Calculated properties

| Crystal | Symmetry | Functional | Remark | Magnetic moment [μB/atom] | experiment |
|---|---|---|---|---|---|
| ScOs2 | P63/mmc | optB86b-vdW | - | 0.0 | - |
| Heusler Rh2MnGe | Fm-3m | B3LYP | - | 1.3 | saturation moment per atom = 1.155 μB (saturation magnetisation) |
| FeNdO3 | Pnma, #62 | r2SCAN+D3 | in its own antiferromagnetic order; 4f moments left out | 0.0 | - |
| rock-salt EuS | Fm-3m | vdW-DF2 | - | 3.5 | saturation moment per atom = 3.45 μB |
| Mn3O4 | I41/amd | B3LYP | in its own antiferromagnetic order | 0.0 | saturation moment per atom = 0.264 μB (body-centred tetragonal, 0 K) |
| perovskite RbMnF3 | Pm-3m | HSEsol | in its own antiferromagnetic order | 0.0 | - |
| EuSe2 | I4/mcm, #140 | B3LYP | - | 2.3 | saturation moment per atom = 2.333 μB (tetragonal, single crystal, in a saturating field, 2 K, isothermal magnetisation) |
| B2 GdRh | - | r²SCAN | - | 3.5 | GdRh (phase not stated): saturation moment per atom = 3.3 μB (4.2 K) |
| B2 IrSc | Pm-3m, #221 | HSE06 | - | 0.0 | - |
| BrFeO5Te2 | P2_1/c, #14 | r2SCAN+rVV10 | in its own antiferromagnetic order | 0.0 | - |
| bcc Cs | - | PBE+D3 | - | 0.0 | - |
| Ca2Fe2O5 | Pnma, #62 | vdW-DF-cx | in its own antiferromagnetic order | 0.0 | - |
| FeSi2 | Cmce | rVV10 | - | 0.0 | - |
| tetragonal Ge3Nb5 | - | vdW-DF2 | - | 0.0 | - |
| Eu2O6S | C2/c, #15 | optB86b-vdW | - | 1.3 | - |
| orthorhombic IrV | - | SCAN | - | 0.0 | - |
| Heusler AlNi2Ti | - | HSE06+D3 | - | 0.2 | - |
| hexagonal Laves phase LaOs2 | - | HSEsol | - | 0.1 | - |
| h-HoMnO3 | - | vdW-DF-cx | in its own antiferromagnetic order; 4f moments left out | 0.0 | - |
| tetragonal CeC2 | I4/mmm | optB86b-vdW | - | 0.0 | - |
| HfRh | Pm-3m | vdW-DF2 | - | 0.0 | - |
| Ir | - | PBE+D3 | - | 0.0 | - |
| filled skutterudite LaOs4Sb12 | - | PBE+D3 | - | 0.0 | - |
| C15 Co2Ta | Fd-3m, #227 | vdW-DF2 | - | 0.2 | - |
| CoS2 | Pa-3 | BEEF-vdW | - | 0.3 | saturation moment per atom = 0.3 μB (cubic pyrite) |
| RbCoF3 | Pm-3m | r2SCAN+D4 | in its own antiferromagnetic order | 0.0 | - |
| inverse spinel CuFe2O4 | Imma | HSEsol | - | 0.1 | CuFe2O4 (inverse spinel, Fd-3m): saturation moment per atom = 0.186 μB |
| Al3CeNi2 | P6/mmm, #191 | optB86b-vdW | - | 0.0 | - |
| sphalerite-type CuF | - | r2SCAN+rVV10 | - | 0.0 | - |
| Heusler Ni2SnV | - | r2SCANh | in its own antiferromagnetic order | 0.0 | - |
| Magnéli phase O9V5 | - | BEEF-vdW | - | 0.5 | - |
| B6Gd | Pm-3m, #221 | PBE0 | in its own antiferromagnetic order | 0.0 | - |